Simulation summary

Within PBEsol, SrPtIn2 in Cmcm is found to have a lattice parameter a of 4.476 Å, a unit-cell parameter b of 10.86 Å, a cell parameter along the c axis of 7.852 Å, a density of 8.914 g/cc, an average nearest-neighbor distance ⟨d_NN⟩ of 2.847 Å and a minimum atomic pair distance r_min of 2.774 Å. When it is measured, a = 4.475, b = 10.91, c = 7.876 Å (powder, X-ray diffraction, on the paper's own axes).